Rb2K4O [I4/mmm, #139] / r²SCAN / imaginary part of the interband dielectric function averaged over 800–2500 nm 3.4 / average 700–1350 nm optical absorption per particle volume for a small spherical nanoparticle in water 68.6 μm² per μm³ / average 400–700 nm optical absorption per particle volume for a small spherical nanoparticle in water 20.0 μm² per μm³
Mg2Hg [I4/mmm] / r²SCAN / cell volume per atom 21 A^3/atom [expt.: Mg2Hg (Pnma): volume = 21.05 Å³/atom (diffraction)]